DFT results

At the DFT-PBEsol level, triclinic AgCuSb₂O₄ (P1, No. 1) (remark: doubtful: it relaxed to a cell whose proportions differ from the given one's by over 8%) shows a calculated smallest direct gap of 1.233 eV.
According to DFT-PBEsol, AlO (Imm2) (-3% biaxial strain in the (010) plane, other dimensions held) has a calculated smallest direct gap of 2.168 eV.
According to DFT-HSE06, orthorhombic ZnPb₃S₄ (Pmn2₁, No. 31) (keeping the Pb₃SnS₄ lattice) has a calculated smallest direct gap of 1.769 eV.
At the B3LYP level, cubic AlP (F-43m, No. 216) (keeping the AlAs lattice) shows a calculated smallest direct gap of 3.739 eV. In the lab, unstrained AlP (zincblende, F-43m) shows a smallest direct gap of 3.62 eV (298 K).
According to HSE06@PBE, tetragonal Sn₅MgO₆ (P4mm, No. 99) (biaxially strained by +1% in the (001) plane) has a calculated smallest direct gap of 2.037 eV.
At the DFT-r2SCAN level, monoclinic Ca₂Si₃O₈ (C2/m, No. 12) shows a calculated smallest direct gap of 5.446 eV.
According to DFT-HSE06, tetragonal Al₄InN₄As (I-4, No. 82) has a calculated smallest direct gap of 2.788 eV and a hole mass (harmonic mean over directions) of 1.875 m_e.
At the DFT-HSE06 level, rhombohedral LiClF₆ (R-3, No. 148) shows a calculated smallest direct gap of 4.510 eV and a median energy of the optical transitions of 8.682 eV.
According to HSE06@PBE, monoclinic Al₂InBN₄ (Cm, No. 8) has a calculated smallest direct gap of 3.282 eV.
According to r2SCAN+D4, monoclinic C₄H₃BrN₂ (P2₁/c, No. 14) has a calculated smallest direct gap of 3.604 eV.
According to BLYP+D3, SrBi2O4 (C2/m) has a calculated smallest direct gap of 2.898 eV.
According to HSE06+D3(BJ), triclinic C₂₂H₁₅Br₂O₆P (P1, No. 1) has a calculated smallest direct gap of 4.384 eV.
According to GFN1-xTB (tight binding), GeSi5 (C222) (+3% biaxial strain in the (001) plane, other dimensions held) has a calculated smallest direct gap of 0.412 eV.
According to CAM-B3LYP, cubic BiBaK (F-43m, No. 216) has a calculated smallest direct gap of 4.055 eV, a shear modulus (Hill average) of 10.67 GPa, a Young's modulus (Hill average) of 27.05 GPa, an elastic constant C11 of 36.24 GPa, an elastic constant C12 of 10.91 GPa and an elastic constant C44 of 9.52 GPa.
At the r2SCAN+rVV10 level, orthorhombic MoW₃Se₆Te₂ (Pmm2, No. 25) (shear strain of +6.75% between the [010] and [001] directions) shows a calculated smallest direct gap of 0.918 eV.
According to GW (G0W0 from r2SCAN), monoclinic V₂Ca₃O₈ (C2/m, No. 12) (uniaxial strain ∥ [010]: -0.75%) has a calculated smallest direct gap of 6.004 eV. When unstrained V2Ca3O8 (R3c) is measured, the optical gap is 3.5 eV (fundamental absorption boundary, optical absorption).
According to r2SCAN0, orthorhombic HgSrGeSe₄ (Ama2, No. 40) has a calculated smallest direct gap of 2.987 eV. In experiments on HgSrGeSe4 (Ama2), the band gap is 2.42 eV (powder).
At the DFT-HSE06 level, triclinic Mg₂Ge₂SbPAs₂ (P1, No. 1) (keeping the Mg₂Sn₂SbPAs₂ lattice) shows a calculated smallest direct gap of 0.780 eV.
At the GFN1-xTB (tight binding) level, rhombohedral Ga₂B₅N₆P (R3m, No. 160) (biaxially strained by -1% in the (0001) plane) shows a calculated smallest direct gap of 0.523 eV.
At the TASK level, Ag2UO4 (I4/mmm) shows a calculated smallest direct gap of 2.039 eV.
At the DFT-r2SCAN level, triclinic Ga₃In₃NP₄As (P1, No. 1) (biaxially strained by -1.5% in the (010) plane) shows a calculated smallest direct gap of 0.713 eV.
According to DFT-HSE06, monoclinic Mg₄SrO₅ (C2/m, No. 12) has a calculated smallest direct gap of 5.017 eV.
At the DD-RSH-CAM level, triclinic C₆H₆Br₂N₂O (P-1, No. 2) shows a calculated smallest direct gap of 5.431 eV.
At the r2SCAN+D3(BJ) level, 4H-SnS₂ (uniaxial strain ∥ [11-20]: -1%) shows a calculated smallest direct gap of 1.886 eV. As measured, unstrained SnS2 (CdI2 type, P-3m1) has a smallest direct gap of 2.88 eV (single crystal, forbidden direct transitions, optical absorption).